Computed values

MgZnS2 (No. 59) by r2SCAN -> volume 16.9 Å³ per atom
gallium phosphide (GaP) (No. 194), 2 GPa by PET-OMat-S (machine-learned potential) -> volume 17.0 Å³ per atom [measured: GaP (F-43m) at ambient pressure: volume = 20.24 Å³/atom (diffraction)]